Computed values

According to PET-OMat-S+D3(BJ) (machine-learned potential), InSb-I has an isotropic shear modulus μ (Hill approximation) of 12.33 GPa, an E_VRH of 33.46 GPa, a second-order elastic constant C11 of 47.74 GPa, a second-order elastic constant C12 of 34.47 GPa, a second-order elastic constant C44 of 18.65 GPa and a Hill-averaged Poisson ratio of 0.357. In experiments on it, the shear modulus is 24.2 GPa (zincblende, isotropic polycrystal average), the Young's modulus is 61.9 GPa (zincblende, isotropic polycrystal average), the C11 is 68.47 GPa (zincblende, 298 K), the C12 is 36.5 GPa (single crystal, 298 K, adiabatic), the C44 is 31.32 GPa (single crystal, 0 K, ultrasonic pulses) and the Poisson's ratio is 0.298 (isotropic average of measured elastic constants).
According to r2SCAN meta-GGA, KSn2Cl5 (space group I4/mcm, #140) (pressurized to 1 GPa) (remark: without LO-TO splitting) has a highest-frequency Γ mode without LO–TO splitting of 255 cm⁻¹.
At the rev-vdW-DF2 level, Sn2Ge2SSe3 (space group Pm, #6) (pressurized to 4.5 GPa) shows an atomic volume of 22 Å3/atom.
At the DFT (PBEsol) level, Fe2CoPtNi4 (space group Pmmm, #47) ([100], [010] shear strain component = +0.75%) shows a density of states within about 0.2 eV of the Fermi energy of 0.646 states/eV per atom, a spin polarization near the Fermi level of -46.68 %, a largest single-site spin moment (m_max) of 2.831 μ_B, a strain energy per atom of 0.299 meV/atom and a shear stress of 1.129 GPa.
According to PET-OMat-S (machine-learned potential), AgFeHf2O6 (space group R3, #146) has a bulk modulus B0 of 157 GPa.
At the PBE+D3(BJ) level, TaMoS3Te (space group P3m1, #156) shows an atomic volume of 19 Å3/atom.
According to DFT (PBEsol), HfSn3O8 (space group R-3m, #166) has an electron effective mass of 0.22 m_e.
At the DFT (PBE) level, Mn3NiAs8 (space group P2/m) shows a largest single-site spin moment (m_max) of 1.080 μ_B.
At the DFT (PBEsol) level, MnS (space group Cmc2_1, #36) (+1.5% [100] uniaxial strain) (remark: doubtful) shows an electron effective mass of 2.16 m_e.
According to DFT (PBE), YScGaN3 (space group P3m1) (-3% biaxial strain in the (0001) plane) has a lattice strain Δd/d0 of the (0001) planes of 1.467 %.
At the r2SCAN meta-GGA level, Ni3O4 (space group Fd-3m) (remark: not the ground state; doubtful) shows a density of states within about 0.4 eV of the Fermi energy of 0.615 states/eV per atom.
At the SevenNet-0 (machine-learned potential) level, Ti5Nb3 (space group Pm, #6) shows a formation energy from the elements of 0.0 eV atom⁻¹.